First-principles data

With r2SCAN+rVV10, we obtain for half-Heusler YNiBi (space group F-43m) an electron effective mass m* of 0.62 m_e.
With r2SCAN+rVV10, we obtain for SrC4O4 (strontium squarate) (space group P4/m) (remark: without LO-TO splitting) a highest optical phonon frequency at Γ of 1841 cm-1.
With r2SCAN+rVV10, we obtain for Na3AlAs2 (space group Ibam) a maximum stress-optic constant C of 29.94 per TPa, a maximum M_2 (longitudinal acoustic mode) of 15.36 10⁻¹⁵ s³/kg and a maximum n⁷p²/(ρv) for Brillouin scattering of 143 10⁻⁹ m² s/kg.
With HSE06, we obtain for Bi(C2O4)F (space group C2/m) a calculated minimum direct band gap of 4.65 eV.
With r2SCAN+rVV10, we obtain for Zr2Zn (space group I4/mmm) an electric field gradient V_zz at the Zn site of -1.16 10²¹ V/m², a zinc quadrupole asymmetry parameter of 0.00, a highest ⁶⁷Zn NQR transition frequency ν_NQR of 1.02 MHz and a magnitude of C_Q for ⁶⁷Zn of 3.41 MHz.
Calculations on Ti2Al7C (space group R-3m) with r2SCAN yield an energy width of the hyperbolic regime of 0.00 eV, a chroma of 1, a lightness L* of 92, an a* value of -1, a yellowness (b*) of 1 and a smallest principal plasma frequency ħω_p of 3.69 eV.
Calculations on gamma′-tetrairon nitride (space group Pm-3m) with r2SCAN yield a volumetric mass density of 7.24 g cm⁻³, an E_hull (compound itself excluded from the hull) of 18 meV per atom, a cohesive energy per atom of 4.75 eV/atom and an electronic DOS g(E_F) of 0.48 per eV per atom. In experiments on Fe4N (Pm-3m), the density is 7.21 g/cm³ (roaldite, γ').
Calculations on HfTi2N3 (space group Immm) with PBEsol yield a logarithmic average phonon frequency ω_log of 29.9 meV, a clean-limit London penetration depth of 36 nm, a coherence length ξ of the defect-free superconductor of 73 nm, a superconducting gap anisotropy on the Fermi surface of 45 % and a λ⟨ω²⟩ of 1038 meV².
With r2SCAN, we obtain for CaSnO3 (calcium stannate) (space group Cmcm) a formation enthalpy of -2.5 eV/atom.
With r2SCAN, we obtain for LiAlSn (space group P63mc) a formation enthalpy of -0.2 eV/atom.
Calculations on HfTi2 (space group P6/mmm) with PBEsol with the coupling to phonons yield an electronic specific heat coefficient γ of 9.84 mJ/(mol K²).
Calculations on La3O2NSe (space group R3m) with r2SCAN yield a calculated E_gap of 2.6 eV.
Calculations on Ca3GaN (space group Pm-3m) with r2SCAN yield an α_sol (flat surface) of 61 %, a localized surface plasmon resonance quality factor −ε_1/ε_2 at 633 nm of 0.00, a reflectance R at λ = 633 nm of 26 %, a visible light transmittance of a film 10 nm thick of 64 %, an absolute reflectance anisotropy between polarizations at 633 nm of 0 points and a plasma frequency anisotropy ω_p,mid/ω_p,max along the principal axes of 1.
With r2SCAN+rVV10, we obtain for Pb2HgS2I2 (space group C2/m) (remark: without LO-TO splitting) a highest optical phonon frequency at Γ of 362 cm-1.
With r2SCAN+rVV10, we obtain for K3BP2 (space group Immm) a volume of 29 Å3/atom. When K3BP2 (C2/c) is measured, the volume is 29.20 Å³/atom (diffraction).
With HSE06, we obtain for PbReO4I (space group P3m1) a calculated minimum direct band gap of 2.78 eV.
With r2SCAN, we obtain for Na3V5O14 (space group P31m) a formation enthalpy of -2.5 eV/atom.
With r2SCAN, we obtain for Rh2PtIn (space group I4/mmm) a maximum atomic magnetic moment μ_max of 0.32 μ_B, a J_s of 0.16 T, an unsigned degree of spin polarisation at E_F of 26 % and an energy of the lowest non-ferromagnetic order relative to the ferromagnetic state of 4 meV per magnetic atom.
With r2SCAN, of the electrons alone, at long wavelengths, we obtain for Ge2Sb2Se3S2 (space group P-3m1) a birefringence Δn of 1.582 and a refractive index n of 4.958.
With r2SCAN+D4, we obtain for Hg2TaOF5 (space group P-1) a volume of 17 Å3/atom.
With a calculation of effective masses (r2SCAN on HSE06's structure, without spin-orbit coupling), we obtain for NiAs-type magnesium selenide a hole effective mass in the lightest direction of 1.22 m_e, a highest hole effective mass in any crystal direction of 2.46 m_e, a separation ΔE between the top valence band and the next lower band at the hole band edge of 0.00 eV, a closest approach in energy of the next band to the lowest conduction band in the vicinity of the CBM of 3.91 eV and a closest approach in energy of the top valence band to the next lower band around the VBM of 0.00 eV.
Calculations on MoReBe4 (space group F-43m) with PBEsol yield a logarithmic average phonon frequency ω_log of 28.7 meV and a λ⟨ω²⟩ of 279 meV².
With r2SCAN+rVV10, we obtain for AsTeI (space group P3m1) a lowest zone-centre optical mode frequency of 70 cm-1, a highest Γ-point phonon frequency including LO–TO splitting of 220 cm-1 and an average frequency ω_avg of the polar lattice vibrations of 76 cm-1.
Calculations on CaMgPd2 (space group Fm-3m) with r2SCAN yield an α_sol (flat surface) of 25 %, a localized surface plasmon resonance quality factor −ε_1/ε_2 at 633 nm of 0.97, a reflectance R at λ = 633 nm of 65 % and a visible light transmittance of a film 10 nm thick of 47 %.
With r2SCAN, we obtain for elpasolite Cs2KGaF6 a calculated E_gap of 7.4 eV.
With HSE06+D3, we obtain for RbNaTe (space group P6_3/mmc) a calculated minimum direct band gap of 2.67 eV, a volumetric mass density of 4.03 g cm⁻³ and an E_hull (compound itself excluded from the hull) of 48 meV per atom.
With r2SCAN, we obtain for CaY4Ge3 (space group P-31m) a volume of 26 Å3/atom.
Calculations on Pb3V2O8 (lead orthovanadate) (space group R-3m) with r2SCAN yield an electron effective mass m* of 5.16 m_e.
With the Wannier-Mott model (on r2SCAN's masses and permittivity), we obtain for HgWO4 (space group C2/c) a Wannier exciton Bohr radius a_X of 4.2 Å and an exciton binding energy in the hydrogenic Wannier model of 0.355 eV.
With r2SCAN, we obtain for RbTeO2F (space group Cm) a formation enthalpy of -1.7 eV/atom.
Calculations on Sc3O3(OH)2F (space group Pmn2_1) with r2SCAN yield a formation enthalpy of -3.1 eV/atom.
With HSE06+D3, we obtain for Zn2SeIBr (space group P4_2mc) a formation enthalpy of -0.8 eV/atom.